Calculated properties

| Crystal | Symmetry | Case | Functional | Remark | Result | experimental value |
|---|---|---|---|---|---|---|
| triclinic TaZnO3F | P-1 | - | r2SCAN+rVV10 | - | V/N 11.5 Å³ per atom | - |
| Sm6O8(O2) | C2/m | - | r2SCAN meta-GGA | - | formation energy -3.47 eV atom⁻¹ | - |
| NaSiBO4 | I-4 | - | r2SCAN meta-GGA | - | V/N 10.7 Å³ per atom | NaSiBO4 (P63): volume 10.25 Å³/atom (diffraction) |
| orthorhombic Hg3PdBa6 | Immm | - | r2SCAN meta-GGA | - | largest local moment 0.06 μB; magnetic polarization J 0.01 T; modulus of the electron spin polarization P(EF) 0.0 %; energy change from FM to the most stable non-FM ordering 8.4 meV per magnetic atom | - |
| tetragonal GaKS2 | I-42d | - | r2SCAN meta-GGA | - | V/N 25.2 Å³ per atom | - |
| Be4P2Se | I-4m2 | - | diffusion Monte Carlo on cohesion (with LDA's fixed nodes) | - | DMC atomization energy per atom 3.76 eV atom⁻¹ | - |
| vacancy-ordered double perovskite PdCs2Br6 | - | species: Br, start: crystal | r2SCAN meta-GGA | - | reaction energy for loss of bromine as a solid 0.43 eV per Br atom; relative mass loss Δm/m0 for the first Br removal step 9.4 % | - |
| tetragonal Pd2GdSi2 | I4/mmm | - | r2SCAN meta-GGA | - | V/N 17.2 Å³ per atom | - |
| hexagonal Bi5MnCe3 | P6_3/mcm | - | r2SCAN meta-GGA | - | theoretical density 9.59 g/cm3; signed distance to the hull of all other phases (positive above) 55 meV per atom; E_coh per atom 3.70 eV atom⁻¹; density of states at the Fermi energy 0.63 per eV per atom | - |
| orthorhombic OsYB | Pnma | no spin | r2SCAN meta-GGA | - | shear elastic modulus 30 GPa; modulus of elasticity 81 GPa | - |
| LiNbTeO6 | R3 | - | r2SCAN meta-GGA | - | shear elastic modulus 103 GPa; modulus of elasticity 240 GPa | - |
| cubic Sn6UNa | Fm-3m | - | DFT (PBE) | - | net magnetic moment μ 0.00 μ_B/atom | - |
| Li2Pb2CuB4O10 | C2/c | - | a study of an altermagnet's splitting in HSE06 (with r2SCAN's k-mesh correction) | from a coarse k-mesh | average altermagnetic spin splitting (HSE06) 0.032 eV | - |
| tetragonal Nb9Ti4 | I4/m | - | r2SCAN meta-GGA | - | net magnetic moment μ 0.00 μ_B/atom | - |
| cubic Zn3Ta | Pm-3m | no spin | r2SCAN meta-GGA | - | theoretical density 10.66 g/cm3; E_coh per atom 3.20 eV atom⁻¹; density of states at the Fermi energy 0.29 per eV per atom | - |
| monoclinic VH2P3O10 | P2_1/c | - | r2SCAN+U | - | compression modulus 33 GPa | - |
| triclinic Ca2HIO6 | P1 | - | r2SCAN meta-GGA | - | formation energy -1.73 eV atom⁻¹ | - |
| ThTeSe2 | P21/m | - | r2SCAN+rVV10 | - | net magnetic moment μ 0.00 μ_B/atom | - |
| hexagonal SnAg2Cs3As3 | P-62m | - | r2SCAN+rVV10 | - | net magnetic moment μ 0.00 μ_B/atom | - |
| monoclinic MoVKO6 | Cm | - | DFT (PBEsol) | - | theoretical density 3.73 g/cm3 | - |
| cubic NbFeCaSrO6 | F-43m | - | r2SCAN+U | - | largest local moment 4.00 μB; magnetic polarization J 0.00 T; energy change from FM to the most stable non-FM ordering -29 meV per magnetic atom | - |
| orthorhombic MoTa3B2 | Fmm2 | - | DFT (PBE) | - | calculated electronic band gap 0.00 eV | - |
| monoclinic OsCs2O2Cl4 | C2/m | - | DFT (PBE) | - | theoretical density 3.74 g/cm3; signed distance to the hull of all other phases (positive above) 11 meV per atom; E_coh per atom 3.78 eV atom⁻¹ | - |
| tetragonal Li3PS4 | I-42m | - | r2SCAN meta-GGA | - | V/N 19.5 Å³ per atom | - |